DFT (r2SCAN) predicts that the (100) surface of Nb2CuSi2 (space group Immm) (12.8 Å film) has a surface energy per unit area of 2.48 J m⁻².
DFT (LDA) predicts that Au substituting for Cd (next to 4 S) in Mg2Cd3S4Te (space group I-4m2) (1 in 15) (remark: doubtful: it includes the strain energy of another functional's geometry) has a ΔE_sub of 2.31 eV.
DFT (r2SCAN) predicts that Hf substituting for La in BaLa2ZnS5 (space group I4/mcm) (1 in 8) has a calculated max. energy gap near E_F of 1.241 eV and a calculated E_LUMO − E_HOMO of 0.224 eV.
PBEsol+DMFT gives a (001) surface slab of Ir2RhAl8 (slab thickness of about 11 Å, indexed in the ordered cell, Al atoms nearest the surface replaced with Ti) a calculated bandgap energy of 0.00 eV.
r2SCAN+SOC gives substitutional arsenic on the tin site (As_Sn) in NiAs-type PtSn (sublattice concentration 1/24) an electronic DOS in a window of about ±0.4 eV centered on the Fermi energy of 0.324 states/eV per atom.
DFT (LDA) gives a neutral Hg interstitial in Cd5Hg3Se6Te2 (space group P1) (32-atom cell) a calculated E_LUMO − E_HOMO of 0.000 eV.
DFT (r2SCAN) gives substitutional aluminum on the magnesium site (Al_Mg) in Mg2NiCu3 (space group R-3m, #166) (sublattice concentration 1/8) a length of lattice vector a of 4.829 Å, a cell parameter along the c axis of 12.07 Å, a mean distance between the dopant and its 16 nearest neighbours of 2.858 Å and a volumetric strain based on volume per atom of -1.140 %.
hybrid DFT (HSE06) predicts that ZrIrSb (space group P-42m) has a calculated bandgap energy of 0.00 eV. Experiment gives ZrIrSb (F-43m) an optical gap of 1.9 eV (diffuse reflectance).
DFT-PBEsol predicts that MgCdZnSe3 (space group P3m1) has a cell volume per atom of 25.5 Å^3/atom.
DFT-PBEsol predicts that substitutional palladium on the silicon site (Pd_Si) in CoNiSi (space group Pnma, #62) (sublattice concentration 1/8) has a ΔE_sub of 3.00 eV.
MEAM (force field) gives Pd7Al3 (space group C2/m) a cell volume per atom of 13.8 Å^3/atom.
DFT-PBEsol predicts that Y8As3Te4S (space group R-3m) has a K_0 of 76 GPa.
r2SCAN+rVV10 predicts that a (010)-oriented Y2CrMoCSi2 surface (space group Cm, #8) (9.3 Å slab) (remark: doubtful: it includes the strain energy of another functional's geometry) has a surface energy per unit area of 2.42 J m⁻².
hybrid DFT (HSE06) predicts that substitutional gallium on the tin site (Ga_Sn) in zinc hexafluorostannate (space group R-3, #148) (sublattice concentration 1/4) has a net magnetic moment of the simulation cell (spin only) of 1 Bohr magnetons and a highest spin moment of any atom of 0.100 Bohr magnetons.
r2SCAN+SOC predicts that Tl2Cu2SnSe4 (space group Fmm2, #42) (remark: doubtful: it includes the strain energy of another functional's geometry) has a ΔE_f of -0.34 eV/atom.
DFT (LDA) gives substitutional lead on the aluminum site (Pb_Al) (next to 12 Ag) in Ag7Al3 (space group P-1, #2) (sublattice concentration 1/9) (remark: doubtful: it includes the strain energy of another functional's geometry) a ΔE_sub of 1.19 eV.